Calculated properties

SCAN+rVV10 predicts that the (10-10) surface of ScPd6Sn2 [P-62m] (12.9 Å film) has a mean density of states in a window of roughly ±0.2 eV centred on EF of 0.368 states/eV per atom.
r2SCAN meta-GGA predicts that a neutral O vacancy in NpOS [P4/nmm] (24-atom supercell, referenced to the pure elements) (remark: doubtful: the cell isn't fully relaxed) has a ΔEf of 2.9 eV.
HSE06 hybrid DFT gives substitutional Si on the Al site (next to 6 Al and 8 Ru) in Ru3PtAl4 [Pmmm] (1 out of 16) a substitution energy of -0.4 eV.
TASK predicts that SrLaO4(010) [Cm] (8.1 Å thick film) has a mean density of states in a window of roughly ±0.2 eV centred on EF of 1.190 states/eV per atom.
GGA-PBEsol predicts that La2Fe2O3S2 [I4/mmm] has a lattice parameter a of 3.941 Å, a c-axis lattice parameter of 17.62 Å, a density of 6.088 g/cm^3, a mean nearest-neighbor separation of 2.259 Å and a shortest interatomic distance of 1.971 Å. Measurements on La2Fe2O3S2 (I4/mmm) find a = 4.044, c = 17.895 Å (body-centred tetragonal layered oxychalcogenide, 300 K, neutron powder diffraction).
DD-RSH-CAM predicts that KZnB3O6 [P-1] has a calculated largest gap near EF of 9.284 eV and a calculated energy separation between the highest filled and lowest empty states of 9.284 eV.
GGA-PBEsol gives the (100) surface of TaCo2Al5 [I4/mmm] (3.9 Å film) a net magnetization of 0.1 Bohr magnetons per atom.
PET-OMat-S (machine-learned potential) predicts that W2Mo2Co [Cm] (remark: without LO-TO splitting) has a highest phonon wavenumber at q = 0 (without LO–TO splitting) of 235 cm⁻¹.
GGA-PBEsol gives the (101) surface of Cu2O [P43212] (10.5 Å film) (remark: doubtful: the cells may differ in a second way, such as a distortion that only some of them made, so their differences needn't come from the stated change) a CBM depth below vacuum of 4.8 eV. In the lab, Cu2O (cuprite, Pn-3m) shows an electron affinity of 3.1 eV (300 K, approximate value).
DFT-LDA gives a neutral Hg-on-Te antisite (next to 3 Cd and 1 Hg) in CdHgSeTe [P3m1] (32-atom cell, from the pure elements) (remark: doubtful: it includes the strain energy of another functional's geometry) a ΔEf of 3.0 eV.
r2SCAN meta-GGA gives a neutral Mo antisite on the Ru site (next to 3 Mo, 8 Ru and 1 W) in WMo3Ru12 [P-6m2] (48-atom host supercell) an average displacement of first-nearest-neighbor atoms away from the defect site of 0.022 Å and a greatest distance moved by any host atom of 0.109 Å.
HSE06 hybrid DFT gives RhPdAs(100) [P4/nmm] (9.6 Å thick film) (remark: doubtful: it includes the strain energy of another functional's geometry) a surface energy per unit area of 1.4 J m⁻².
HSE06 hybrid DFT predicts that CoAl6Ge2(10-10) [P-62m] (11.5 Å thick film) has a mean density of states in a window of roughly ±0.2 eV centred on EF of 0.255 states/eV per atom.
GGA-PBEsol gives CsBF4(001) [Pnma] (11.5 Å thick film) a calculated electronic band gap of 7.5 eV.
GGA-PBEsol predicts that substitutional N on the O site in rutile RuO2 (1 out of 16) has a substitution energy of 2.3 eV.
r2SCAN meta-GGA gives CsNiF3 [R3m] a lattice parameter a of 6.136 Å and a c-axis lattice parameter of 22.22 Å.